crystal, symmetry, system, functional, remark, result, lab value
Cd5 S7 Sn2, "C2/m, #12", pressure: 2 GPa, r²SCAN, -, lattice constant a 12.25 Å; lattice constant b 5.595 Å; lattice constant c 8.668 Å; density 5.781 g/cm³; mean distance to the nearest neighbour 2.680 Å; mean distance from the Cd site to its 6 nearest neighbours 2.736 Å, -
α-Ta2C, P-3m1, -4.5% biaxial strain in the (10-10) plane, WC, doubtful, mean Fermi velocity 4.098 10⁵ m/s, -
Sc1 Te4, "P4/mcc, #124", -, MACE-MPA-0 (machine-learned potential), -, elastic constant C44 8.91 GPa; Poisson's ratio (Hill average) 0.180; longitudinal speed of sound in a polycrystal 2.521 km/s; transverse speed of sound in a polycrystal 1.575 km/s; elastic Debye temperature 161.0 K, -
Br2 Cu1 Fe1 I2, "P1, #1", +1% isotropic strain within the (010) plane, r²SCAN, -, volume 34.1 Å³ per atom, -
Li3 Ti5, "P4/mmm, #123", -, GGA-PBEsol, -, volume 17.4 Å³ per atom, -
Cu2SiSe3, Cmc21, -, revPBE0, -, calculated band gap 2.42 eV, -
K2CuC2O6, Fdd2, at 6 GPa, AM05, -, largest spin moment on one atom 0.530 μB, -
Cd2 Cl2 O2 Zn1, "C2/m, #12", -, HSE06, -, mean distance from the Cd site to its 3 nearest neighbours 2.268 Å, -
VPt3, Pm-3m, at 3 GPa, r²SCAN, -, net magnetic moment 0.33 μB per atom, "VPt3 (Cu3Au type, Pm-3m) at ambient pressure: saturation moment per atom = 0.0253 μB (atomically ordered)"
laitakarite (Bi4Se3), "R-3m, #166", "+2.4% uniaxial deformation along [0001], cell otherwise fixed", PET-OMat-S+D3(BJ) (machine-learned potential), -, "energy relative to the unstrained cell 2.827 meV/atom; uniaxial stress, positive in tension 1.275 GPa", -
Sc8AlInBi2N4, Imm2, +2% biaxial strain in the (001) plane, r²SCAN, -, lattice constant a 3.387 Å; lattice constant b 29.41 Å; lattice constant c 5.673 Å; density 5.732 g/cm³; mean distance to the nearest neighbour 2.451 Å; shortest distance from In to its first shell of neighbours 3.142 Å, -
TiTa3C2, C2/m, -, rVV10, -, density of states within about 0.4 eV of the Fermi level 0.565 states/eV per atom, -
Co1 Fe1 Ni6, "Cmcm, #63", +1% isotropic strain within the (010) plane, r²SCAN, -, volume 10.8 Å³ per atom, -
Bi2Si2O7, C2/m, -, HSE06, -, volume 13.9 Å³ per atom, -
InNiF3, Pm-3m, -, GGA-PBEsol, -, mean electron effective mass 1.14 electron masses, -
Hf2 S5 Te1 V1, "P3m1, #156", lattice parameters set to Hf2TaS5Te values, r2SCAN+rVV10, -, density of states within about 0.2 eV of the Fermi level 0.320 states/eV per atom; spin polarisation near the Fermi level 77.03 %; largest spin moment on one atom 1.400 μB, -
Cu1 Ni1 Sn1, "P-62m, #189", lattice parameters set to PdNiSn values, r2SCAN+rVV10, -, density of states within about 0.2 eV of the Fermi level 0.516 states/eV per atom, -
C20H12N4S4, "C2/c, #15", -, DD-RSH-CAM, -, calculated smallest direct gap 2.497 eV, -
Rb2PdF3Cl, Amm2, -, r²SCAN, -, elastic Debye temperature 195.1 K, -
Hf5 Te4, "I4/m, #87", -, MS0, -, density of states within about 0.2 eV of the Fermi level 0.535 states/eV per atom, -
Ir4MgZnHf2, I4/mmm, -, HSE06, -, calculated band gap 0.00 eV, -
Ba3 O1, "Cmme, #67", -, MACE-MPA-0 (machine-learned potential), -, formation energy -1.30 eV per atom, -
MgCd2SSe2, Cm, -, r²SCAN, -, transverse speed of sound in a polycrystal 1.917 km/s; elastic Debye temperature 214.9 K, -
Cu2 In1 Sn1, "P-3m1, #164", "P-3m1 ordering, 50% unlike pairs", r²SCAN, -, density of states within about 0.4 eV of the Fermi level 0.325 states/eV per atom, -
In1 N2 S1 Ti4, "P-6m2, #187", +1.2% isotropic strain within the (11-20) plane, HSE06, -, volume 13.3 Å³ per atom, -
B2 NiMn, -, +0.5% isotropic strain within the (001) plane, HSE06, -, calculated band gap 0.00 eV, "unstrained NiMn (L1_0, P4/mmm): band gap = 0 eV (a metal, no gap)"
CdZnSSe, P63mc, +2% biaxial strain in the (10-10) plane, r2SCAN0, -, calculated band gap 2.96 eV, "Cd0.5Zn0.5S0.5Se0.5 (wurtzite, P63mc): band gap = 2.43 eV (film, 300 K, optical transmission)"
Zr3SSe5, Cm, -, r2SCAN+rVV10, -, volume 25.3 Å³ per atom, -
Ca1 Pb2 Te3, "P-3m1, #164", -, HSE06, -, volume 34.0 Å³ per atom, -
Mg5NiIn, P4/mmm, -1.5% biaxial strain in the (001) plane, HSE06, -, calculated band gap 0.00 eV, -
VPt, Pm-3m, on the lattice of TiPt, GAM, -, density of states within about 0.2 eV of the Fermi level 1.444 states/eV per atom; mean Fermi velocity 2.653 10⁵ m/s; spin polarisation near the Fermi level 53.55 %; largest spin moment on one atom 2.127 μB, -
Mo3 S2 Se6 W1, "P3m1, #156", -, HSE06+D3(BJ), -, calculated band gap 1.19 eV, -